Simulation summary

MgCdZnO3(010) in Cm (d_slab = 5.0 Å) was studied in HSE06@PBE, where its electron affinity equals 3.8 eV.

In the lab, InSe (layered, R3m) shows an electron affinity of 4.45 eV (few layers). A two-dimensional structure of γ-indium(II) selenide (layer count 2) was studied in DFT-LDA, where its electron affinity equals 5.0 eV.

Within r²SCAN, LiAgCl2(11-20) in R3m (d_slab = 8.0 Å) is found to have an electron affinity of 3.5 eV.

Within optB88-vdW, a two-dimensional structure of CdI2-type platinum(IV) selenide (layer count 2) is found to have an electron affinity of 4.9 eV.

Within GGA-PBEsol, the (110) surface of CaHF in F-43m (11.6 Å film) is found to have an electron affinity of 0.9 eV.

Within GGA-PBEsol, NbNO(110) in I41md (d_slab = 5.6 Å) is found to have an electron affinity of 4.5 eV.

A neutral W vacancy in a sheet of WSSe (36-atom cell) was studied in GGA-PBE (remark: doubtful), where its electron affinity equals 4.7 eV.

A two-dimensional structure of W3S4Se2 in Cm (layer count 2) was studied in rev-vdW-DF2 (remark: doubtful), where its electron affinity equals 3.7 eV.